Simulation summary

According to r²SCAN+D3(BJ)-ATM, ordered Hf0.5Zr0.5O2 (Cmmm) has a volume per atom of 12.7 Å³/atom. According to rigid-ion Morse (force field), Cr3FeO6 (R3) (under biaxial strain of -1% in the (0001) plane) has a volume per atom of 9.6 Å³/atom. According to DFT-r2SCAN, In2NiF4 (I4/mmm) (remark: not the ground state) has a volume per atom of 16.6 Å³/atom. According to DFT-PBE, ordered Hf0.5Zr0.5ReSi (Amm2) (-1.5% [100] uniaxial strain) has a volume per atom of 15.9 Å³/atom. According to DFT-r2SCAN, Al3Nb3C4 (P3m1) has a volume per atom of 12.6 Å³/atom. According to rev-vdW-DF2, 2H-tungsten ditelluride has a volume per atom of 25.5 Å³/atom. At the PET-OMAD-S (machine-learned potential) level, Ba3SrSi8 (Cmmm) (+0.8% biaxial strain in the (001) plane) shows a volume per atom of 24.2 Å³/atom. Experiment gives CuAlO2 (R-3m) a volume of 10.04 Å³/atom (diffraction). According to optB88-vdW, 3R-copper aluminum oxide has a volume per atom of 10.2 Å³/atom. At the revPBE level, Ba2NbTiO6 (P4/mmm) shows a volume per atom of 13.8 Å³/atom. According to MACE-MPA-0 (machine-learned potential), ordered Mg0.5Cd0.5Se (I-42d) has a volume per atom of 28.6 Å³/atom. According to PET-MAD-S 1.6 (machine-learned potential), TiSiC2 (P3m1) (-1% [0001] uniaxial strain) has a volume per atom of 11.7 Å³/atom. At the GFN1-xTB (tight binding) level, AlB3As4 (Imm2) (remark: doubtful: it relaxed to a cell whose proportions differ from the given one's by over 8%) shows a volume per atom of 16.7 Å³/atom. In the lab, CdGa2Se4 (I-4) shows a volume of 25.28 Å³/atom (diffraction). According to DFT-PBE, cadmium gallium selenide (C2) has a volume per atom of 27.1 Å³/atom. In experiments on unstrained NbNO (P21/c), the volume is 10.65 Å³/atom (diffraction). At the PET-MAD-S 1.6 (machine-learned potential) level, baddeleyite-type NbNO (P21/c) (-1.5% uniaxial strain along [001]) shows a volume per atom of 10.7 Å³/atom. At the rev-vdW-DF2 level, B2NP (P-6m2) shows a volume per atom of 12.2 Å³/atom. Measurements on TaTe4 (P4cc) find a volume of 28.89 Å³/atom (diffraction). According to vdW-DF-C09, tantalum tetratelluride (P4/mcc) has a volume per atom of 28.9 Å³/atom. According to DFT-PBE, Li4SrP2 (R-3m) has a volume per atom of 18.0 Å³/atom. In experiments on TiO2 (P42/mnm), the volume is 10.38 Å³/atom (diffraction). At the PET-MAD-S 1.6 (machine-learned potential) level, titanium dioxide (P6_222) shows a volume per atom of 19.7 Å³/atom. According to rigid-ion Morse (force field), Mg3ZnO4 (P-6m2) has a volume per atom of 11.2 Å³/atom. According to PET-MAD-S 1.6 (machine-learned potential), IrCuAl6 (P-6m2) (at 5 GPa) has a volume per atom of 14.7 Å³/atom. According to PBE+D3(BJ), Zn2NCl (P3m1) has a volume per atom of 16.6 Å³/atom. According to DFT-r2SCAN, KLaZrTiO6 (P2/m) has a volume per atom of 13.0 Å³/atom. According to DFT-PBE, TaCu (R-3m) has a volume per atom of 15.7 Å³/atom. At the DFT-PBE level, Ti3AlN4 (C2/m) shows a volume per atom of 9.3 Å³/atom.